Simulation summary

With OFR2, we obtain for trigonal Zn2CaN2 in P-3m1 an enthalpy of formation of -0.53 eV/atom.
Calculations on cubic Al3Sc2Y3O12 in Ia-3d with PBE0 yield an enthalpy of formation of -3.58 eV/atom.
With r2SCAN+U+rVV10, we obtain for hexagonal MnCsBr3 in P63/mmc an enthalpy of formation of -1.64 eV/atom.
With revPBE, we obtain for orthorhombic Co2Sr2O5 in Ima2 an enthalpy of formation of -1.67 eV/atom.
Calculations on monoclinic SnCdNa2S4 in C2 with MS2 yield an enthalpy of formation of -0.86 eV/atom.
Calculations on SnCs2I6 double perovskite with DFT-HSE06 yield an enthalpy of formation of -1.02 eV/atom.
Calculations on C14 Al2Hf in P63/mmc with DFT-PBE yield an enthalpy of formation of -0.44 eV/atom.
Calculations on orthorhombic Mn2BiO5 in Pbam with HSE06, corrected for spin-orbit coupling yield an enthalpy of formation of -1.55 eV/atom.
With DFT-r2SCAN, we obtain for trigonal CaI2 in P-3m1 an enthalpy of formation of -1.87 eV/atom. When it is measured, the formation enthalpy is -535.1 kJ/mol (298 K).
Calculations on rhombohedral Ta4Na2O11 in R-3c with rVV10 yield an enthalpy of formation of -2.93 eV/atom.
With DFT (LDA), we obtain for Cs2HgSn3S8 in P212121 an enthalpy of formation of -0.63 eV/atom.
Calculations on orthorhombic PtGd in Pnma with PET-OMat (a learned potential that was trained on PBE), at its own relaxed structure and not DFT's yield an enthalpy of formation of -1.22 eV/atom. Measurements on it find a formation enthalpy of -218.6 kJ/mol (powder, direct synthesis calorimetry).